DFT results

HfTi₃Si₈ (Amm2)
functional: PBE
energy of formation: -0.55 eV/atom

Cd₄SSe₂Te (Pm), -0.75% uniaxial strain along [010]
functional: PET-MAD-S 1.6 (machine-learned potential)
volume: 29.4 Å³/atom

AgAlS2 (Pm)
functional: PET-MAD-S 1.6 (machine-learned potential)
volume: 19.6 Å³/atom
expt.: AgAlS2 (P3m1): volume = 18.14 Å³/atom (diffraction)

MgZnSn₂O₆ (R3)
functional: HSE06
calculated band gap: 3.58 eV

HfZrSi₂O₈ (I-4m2), -1.2% uniaxial strain along [100]
functional: PBE
static permittivity: 12.9

TiInN₂ (P4/mmm)
functional: PBEsol
elastic constant C13: 148.8 GPa
elastic constant C33: 289.1 GPa
elastic constant C44: 93.97 GPa
Poisson's ratio (Hill average): 0.288
longitudinal speed of sound in a polycrystal: 7.085 km/s
transverse speed of sound in a polycrystal: 3.867 km/s

Al₃BAs₄ (R3m)
functional: PBE+D3
calculated smallest direct gap: 0.363 eV

CaTi₂GeO₆ (Fm-3m)
functional: PBEsol
calculated band gap: 1.95 eV